DFT results

WC run on Ag3Cu2NiBi2 in R3m (remark: doubtful: it includes the strain energy of another functional's geometry) finished: heat of formation = 0.2 eV per atom
MACE-MPA-0 (machine-learned potential) run on MgSiB4 in Immm finished: mean atomic volume = 9 Å3/atom
vdW-DF2 run on CaPdAlGe in R3m finished: theoretical band gap E_g = 0.0 eV
r²SCAN run on MnPtCu2 in P4/mmm, under an applied pressure of 10 GPa finished: DOS within ~0.2 eV of E_F = 0.205 states/eV per atom, Fermi-surface average of v_F = 7.590 10⁵ m/s, spin polarisation in the vicinity of the Fermi level = -11.56 %, maximum spin magnetic moment on a single atom = 4.094 μB
r²SCAN run on Ta2Se3 in P21/m finished: lattice parameter a = 6.613 angstrom, length of lattice vector b = 3.426 angstrom, c-axis lattice parameter = 9.271 angstrom, calculated density = 9.779 g/cm3, mean NN distance = 2.574 angstrom, angle between the a and c axes of the conventional cell = 104.5 degrees [experiment: a = 6.495, b = 3.408, c = 9.206 Å (cell quoted from ICSD 42982, on the paper's own axes), density = 10.04 g/cm³ (Mo2S3 type, X-ray density, X-ray diffraction)]
TPSSh run on Sr2CdH6 in I4/mmm finished: theoretical band gap E_g = 1.5 eV
GGA-PBEsol run on Ga4AlAs5 in I-4 finished: polycrystalline longitudinal sound velocity = 5.068 km/s, speed of sound (shear waves, polycrystal) = 2.896 km/s, θ_D^el = 336.9 K
SevenNet-l3i5 (machine-learned potential) run on Ti6CoS2 in P-62m finished: mean atomic volume = 14 Å3/atom
LDA run on RhGa2 in Fm-3m, using the RhSn2 cell parameters finished: DOS within ~0.2 eV of E_F = 0.663 states/eV per atom, Fermi-surface average of v_F = 6.324 10⁵ m/s, arithmetic mean of the Voigt and Reuss shear moduli = 19.53 GPa, Young's modulus (Voigt–Reuss–Hill average) = 45.71 GPa, elastic tensor component C11 = 45.03 GPa, elastic tensor component C12 = 12.15 GPa
r²SCAN run on MnFeZrGe2 in I-4m2 finished: net spin moment = 1.0 Bohr magnetons per atom
GGA-PBEsol run on SrMnSb2 in P4/nmm finished: mean atomic volume = 26 Å3/atom
PBEsol+SOC run on Ni2Zn in Immm finished: DOS within ~0.2 eV of E_F = 1.214 states/eV per atom
GGA-PBEsol run on La2CoPtC in P4/mmm finished: heat of formation = -0.5 eV per atom
TM run on Ti3Fe4Ga in P4/mmm, (001) in-plane biaxial strain of +4.5% finished: mean atomic volume = 13 Å3/atom
vdW-DF-C09 run on VRu3 in Pm-3m finished: bulk modulus K = 309 GPa
SevenNet-0 (machine-learned potential) run on W2AlInS8 in C2/m, C2/m site ordering, fraction of unlike pairs = 100% finished: heat of formation = -0.6 eV per atom
r²SCAN run on Nb6Au7 in R-3m finished: DOS within ~0.4 eV of E_F = 0.973 states/eV per atom
GGA-PBEsol run on beta-USi2 finished: softest optical mode frequency at q = 0 (negative if unstable) = 183.8 1/cm
PET-OMat-S (machine-learned potential) run on Cu3Bi in I4/mmm, using the Ni3Bi cell parameters finished: arithmetic mean of the Voigt and Reuss shear moduli = 18.12 GPa, Young's modulus (Voigt–Reuss–Hill average) = 52.47 GPa, elastic tensor component C11 = 202.3 GPa, elastic tensor component C12 = 131.7 GPa, elastic tensor component C13 = 157.1 GPa, elastic tensor component C33 = 213.6 GPa
PET-OMat-S (machine-learned potential) run on FePd2Ni5 in I4/mmm, at 6 GPa finished: mean atomic volume = 12 Å3/atom
PBEsol+DMFT run on Ru5Sn2Si in Fmmm, on the lattice of Fe5Sn2Si finished: largest screened d-shell local moment in the paramagnetic phase = 0.339 μB, maximum instantaneous local moment of a d shell = 1.502 μB, effective mass enhancement = 1.287
r²SCAN run on Hf3Co8Cu in R3m finished: mean atomic volume = 13 Å3/atom
GGA-PBEsol run on NiSi in C2/m finished: mean atomic volume = 12 Å3/atom [experiment: NiSi (Pnma): volume = 12.09 Å³/atom (diffraction)]
GGA-PBEsol run on MnCo2Al4 in R-3m finished: DOS within ~0.2 eV of E_F = 0.428 states/eV per atom, spin polarisation in the vicinity of the Fermi level = -16.85 %, maximum spin magnetic moment on a single atom = 2.658 μB, magnetocrystalline anisotropy energy (MAE, easy axis positive) = 0.002 meV per atom, MCA energy density (+ easy axis, − easy plane) = 0.029 MJ/m³, orbital magnetic moment of the most magnetic element = 0.023 μB